DFT results

formula; space group; system; method; calculated smallest direct gap [eV]; measured
Sn2TiO4; P42/mbc; ε = +3% along [110], all other strain components zero; DD-RSH-CAM; 2.532; Sn2TiO4 (P42/mbc): optical gap = 1.5 eV (roughly, the onset of the photovoltage, at an unstated temperature, by surface photovoltage spectroscopy, on a powder)
carbon dioxide; Pnma; relaxed from Pna2_1; r2SCAN0; 9.570; -